Computed values

Measurements on FeB4 (Pnnm) find a band gap of 0 eV (a metal, no gap). We ran HSE06 on FeB4 [P63/mmc, #194] and found that its calculated Eg is 0.00 eV.
When substitutional germanium on the gallium site (4-fold site) in SrFeGa4 [Pmma, #51] (1 out of 16) is calculated with HSE06 (remark: doubtful: a label or description may not fit the structure that was computed), the net spin magnetization integrated over the cell is 7.782 μB.
We ran r2SCAN on Ba3SrIr4 [Pm] and found that its enthalpy of formation is -0.32 eV per atom.
When HfZrTi2S8 [P2/m] is calculated with rev-vdW-DF2, the E_onset (α = 10 μm⁻¹) is 1.094 eV, the reflectivity at 589 nm is 47.96 %, the 589 nm refractive index is 2.914, the extinction coefficient at 589 nm is 2.660, the 193 nm refractive index is 1.800 and the extinction coefficient at 193 nm is 1.771.